Calculated properties

Task: estimate the HSE06@PBE result for S_Se⁰ in Cd2SeS (space group #115) (32-atom host supercell).
Answer: calculated maximum bandgap in the neighbourhood of the Fermi energy 1.735 eV and calculated gap between the highest occupied and lowest unoccupied levels 1.735 eV

Q: What does PET-OMAD-S (machine-learned potential) give for Rh2P (space group #225)?
A: The average volume per atom is 13.7 Å^3/atom.
As measured, it has a volume of 13.90 Å³/atom (diffraction).

Task: estimate the GGA-PBE result for F substituting for O (4-fold site) in Sc3PO7 (space group R3m) (7.14% F).
Answer: total spin magnetic moment of the cell 0.999 μ_B and largest on-site spin moment 0.277 μ_B

Q: What does r²SCAN give for v_Si⁰ in Ge5Si (space group #156) (germanium-rich, 24 atoms/cell) (remark: doubtful: it includes the strain energy of another functional's geometry)?
A: The formation enthalpy is 2.73 eV.

Q: What does PBE+D3 give for v_Ge⁰ in Sn2GeSi (space group #115) (+0.5% biaxial (001) strain, 32-atom supercell, elemental reference states) (remark: doubtful: it includes the strain energy of another functional's geometry)?
A: The formation enthalpy is 1.47 eV.

Q: What does SevenNet-l3i5 (machine-learned potential) give for HfZrCN(11-20) (space group #160) (9.7 Å thick film)?
A: The surface energy γ is 2.64 J/m2.

Task: estimate the PBE0@PBE result for β-Si3N4 (space group P63/m).
Answer: calculated E_gap 6.48 eV
In the lab, Si3N4 (amorphous) shows a band gap of 5.0 eV (298 K).

Q: What does GGA-PBE give for a (10-10) surface slab of GaAl (~8 Å thick ({211} of the parent cubic lattice), outermost Al replaced by Sn)?
A: The calculated E_gap is 0.00 eV.

Task: estimate the WC result for the (11-20) surface of HgZnSe2 (space group R3m) (10.4 Å film).
Answer: E_vac − E_VBM 5.46 eV

Task: estimate the GGA-PBE result for TiN.
Answer: length of lattice vector a 4.247 Å, ρ 5.364 g/cm3, average nearest-neighbor distance 2.124 Å and shortest nearest-neighbor distance 2.124 Å
In experiments on it, a = 4.234 Å (rock salt (B1), powder, X-ray diffraction) and the density is 5.4 g/cm³ (cubic (fcc)).

Q: What does GGA-PBE give for GeSiC(11-20) (space group #156) (10.0 Å thick film)?
A: The average nearest-neighbor distance is 1.942 Å, the z_max − z_min of the slab's atomic positions is 10.86 Å and the shortest nearest-neighbor distance is 1.818 Å.

Q: What does r²SCAN give for Sc_Hf in HfTiSi4 (space group #2) (sublattice concentration 1/6)?
A: The DOS near E_F (about ±0.4 eV) is 0.237 states/eV per atom.